SG4 run on CaSn3Te4 (calcium tin telluride) (space group Pm-3m, #221) finished: formation energy = -0.62 eV/atom
PET-MAD-S 1.6 (machine-learned potential) run on Pb4CdTeSe4 (space group I4/m, #87) finished: shear modulus (Hill average) = 18.92 GPa, Young's modulus (Hill average) = 49.61 GPa, elastic constant C11 = 88.11 GPa, elastic constant C12 = 26.25 GPa, elastic constant C13 = 15.29 GPa, elastic constant C33 = 104.3 GPa
PBEsol run on NiAgTe (nickel silver telluride) (space group P4/nmm, #129) finished: volume = 17.9 Å³/atom
r²SCAN run on Mg2Rh3In (space group Cmmm), -1.5% uniaxial strain along [100] finished: lattice constant a = 4.351 Å, lattice constant b = 13.27 Å, lattice constant c = 3.166 Å, density = 8.576 g/cm³, mean distance to the nearest neighbour = 2.690 Å, shortest distance from Rh to its first shell of neighbours = 2.690 Å
MACE-MPA-0 (machine-learned potential) run on CaPbO2S (space group P4mm, #99) finished: formation energy = -1.63 eV/atom
r²SCAN run on GaAl4As4Sb (space group I-4m2) (remark: without LO-TO splitting) finished: highest zone-center phonon frequency = 383 cm-1
r²SCAN run on ZrNi2Si2 (space group I4/mmm), -2.25% biaxial strain in the (110) plane finished: lattice constant a = 3.751 Å, lattice constant c = 9.425 Å, density = 6.637 g/cm³, mean distance to the nearest neighbour = 2.352 Å, shortest distance from Ni to its first shell of neighbours = 2.231 Å, longest distance from Ni to its first shell of neighbours = 2.231 Å; vs expt.: unstrained ZrNi2Si2 (I4/mmm): a = 3.75, c = 9.68 Å (diffraction)
r²SCAN run on ordered Hf1.5Zr0.5Pd (space group P4mm, #99) finished: volume = 19.5 Å³/atom
r²SCAN run on ordered Sr0.5Ca0.5O (space group P4/nmm, #129), 4:4 superlattice finished: volume = 15.7 Å³/atom
PBEsol run on LaNiZnSi (lanthanum nickel zinc silicide) (space group R3m, #160) finished: formation energy = -0.54 eV/atom
PET-MAD-S 1.6 (machine-learned potential) run on ordered Sn0.4Ge0.6S0.4Se0.6 (space group R3m, #160) (remark: doubtful: the cell is unstable against strain in DFT) finished: bulk modulus = 27 GPa
PBEsol run on L12 Mn3Ge (space group Pm-3m, #221), [001] axis strained uniaxially by +2.4% finished: lowest optical phonon at the zone centre (negative if imaginary) = 183.8 cm⁻¹
SOGGA run on intermetallic MoRu2 (space group C2/c, #15) finished: density of states within about 0.2 eV of the Fermi level = 0.814 states/eV per atom
HSE06 run on ordered PbZr0.5Ti0.5O3 (space group Cm, #8), biaxial ε_∥ = -1.5%, (010) plane finished: calculated band gap = 3.70 eV
LDA run on ordered Sn0.2Si0.8C (space group R3m, #160) (remark: doubtful: it includes the strain energy of another functional's geometry) finished: formation energy = 0.08 eV/atom
HSE06 run on W5Cu (space group P4/mmm), on the lattice of Nb5Cu finished: density of states within about 0.2 eV of the Fermi level = 0.471 states/eV per atom